Calculated properties

Crystal	Space group	Case	Method	Remark	Result	observed
hexagonal-diamond Ge	P6$_3$/mmc, No. 194	(10-10)-plane biaxial strain: -0.8%	DFT (LDA)	doubtful: the k-mesh, or the interpolation on it, may be too coarse; without LO-TO splitting	highest zone-center phonon frequency 303 cm-1	unstrained Ge (4-layer polytype, P63/mmc): highest zone-centre phonon 299 cm⁻¹ (powder, Raman)
PbSnTi$_2$O$_6$	P4/mmm, No. 123	cell parameters taken from PbSnHf$_2$O$_6$	DFT-PBEsol	-	mean distance to the nearest neighbour 2.215 Å; mean distance from the Ti site to its 6 nearest neighbours 2.050 Å	-
AgMn$_4$O$_8$	R-3m, No. 166	-	MS2	-	net magnetic moment 0.85 μB/atom	-
Sc$_2$Y$_2$AlN$_5$	R3m, No. 160	(0001)-plane biaxial strain: +1.5%	DFT-PBEsol	-	energy relative to the unstrained cell 6.868 meV/atom; mean in-plane stress, positive in tension 6.225 GPa	-
KLaZr$_2$O$_6$	I-42m, No. 121	+2.4% (001) biaxial strain, out-of-plane dimension fixed	r2SCAN+rVV10	-	mean electron effective mass 1.49 m_e	-
rock salt YBi	-	-	DFT-PBE	-	volume 31.7 Å³/atom	-
SnGe	R3m, No. 160	-	PBE+D3(BJ)	-	density of states within about 0.2 eV of the Fermi level 0.152 states/eV per atom	-
GaAl$_2$As$_3$	I-4m2, No. 119	under uniaxial strain of +2% in the [001] direction, other dimensions fixed	TASK	-	mean electron effective mass 0.17 m_e	-